Calculations on Mg3ZnSe4 (R-3m) with WC (remark: without LO-TO splitting) yield a maximum zone-center phonon frequency (no LO-TO splitting) of 334 cm^-1.

With DFT (LDA), we obtain for MgAg2SiSe4 (I-42m) a V/N of 24.1 Å^3/atom.

Calculations on Zr2Ir3Al2 (R-3m) with DFT (PBEsol) yield a density of electronic states g(E) within roughly 0.2 eV on either side of the Fermi level of 0.263 states/eV per atom, a GH of 52.53 GPa, an E_Hill of 143.9 GPa, a second-order elastic constant C11 of 284.0 GPa, a second-order elastic constant C12 of 151.4 GPa and a second-order elastic constant C13 of 129.7 GPa.

With hybrid DFT (HSE06), we obtain for stannite Ag2CdSnSe4 (+4.5% biaxial strain in the (110) plane, other dimensions held) a calculated energy band gap of 0.64 eV.

Calculations on Hf3Ru2Au (P4/mmm) with DFT (PBEsol) yield a second-order elastic constant C33 of 254.7 GPa, a second-order elastic constant C44 of 71.51 GPa, a VRH Poisson's ratio of 0.334, a polycrystalline longitudinal sound velocity of 4.367 km s⁻¹, a polycrystalline transverse sound velocity of 2.180 km s⁻¹ and an elastic Debye temperature θD of 281.1 K.

Calculations on Ba3In2As4 (C2/m) with DFT (PBEsol) yield a GH of 19.90 GPa, an E_Hill of 50.99 GPa, a VRH Poisson's ratio of 0.281, a polycrystalline longitudinal sound velocity of 3.368 km s⁻¹, a polycrystalline transverse sound velocity of 1.859 km s⁻¹ and an elastic Debye temperature θD of 198.2 K.

With DFT (PBEsol), we obtain for NaInTe2 (I-42d) a formation enthalpy of -0.52 eV atom⁻¹.

With DFT (r2SCAN), we obtain for SrSe (R3m) a V/N of 31.2 Å^3/atom. When SrSe (Fm-3m) is measured, the volume is 30.23 Å³/atom (diffraction).